Calculated properties

Task: estimate the SevenNet-l3i5 (machine-learned potential) result for MgPb3S4 (space group C2/m).
Answer: compression modulus 52 GPa

Task: estimate the r²SCAN result for CsSn2F5 (space group I4/mmm) (on the lattice of CsPb2F5) (remark: without LO-TO splitting).
Answer: highest Γ-point phonon frequency 306 cm^-1

Task: estimate the PBEsol result for TiNiSi4 (space group P4/mmm) (-1.6% biaxial strain in the (100) plane).
Answer: intrinsic resistivity at 300 K 14.7 μΩ cm

Q: What does LDA give for L12 Al3Ta?
A: The mean atomic volume is 15.2 Å^3/atom.
In the lab, Al3Ta (I4/mmm) shows a volume of 15.75 Å³/atom (293 K, diffraction).

Q: What does optB88-vdW give for Mo2Ti2Se5Te3 (space group P3m1) (in the W2Mo2Se5Te3 lattice)?
A: The computed E_g is 0.00 eV.

Task: estimate the HSE06 result for CuNiP2 (space group P-3m1).
Answer: lowest zone-center optical phonon frequency (negative if imaginary) 73.92 cm^-1

Task: estimate the LDA result for Ni2Se (space group Cmcm).
Answer: mean atomic volume 14.3 Å^3/atom

Task: estimate the PET-OMAD-S (machine-learned potential) result for Ta2ZrTiSi2 (space group I4mm).
Answer: mean atomic volume 17.1 Å^3/atom

Q: What does mBJ give for SnMgPb2Te4 (space group R3m) (-1% (11-20) biaxial strain)?
A: The computed direct band gap is 0.927 eV.

Q: What does r²SCAN give for HfZr3O8 (space group P1) (remark: doubtful)?
A: The hole eff. mass (directional harmonic avg.) is 2.676 mₑ.

Q: What does HSE06 give for Ti2Ag (space group I4/mmm)?
A: The computed E_g is 0.00 eV.

Q: What does PBEsol give for AgRbF2 (space group R-3m)?
A: The second-order elastic constant C33 is 61.83 GPa, the second-order elastic constant C44 is 2.08 GPa, the Poisson's ratio (Hill) is 0.416, the speed of sound (longitudinal, polycrystalline) is 2.408 km s⁻¹, the polycrystalline transverse sound velocity is 0.912 km s⁻¹ and the Θ_D (elastic) is 105.8 K.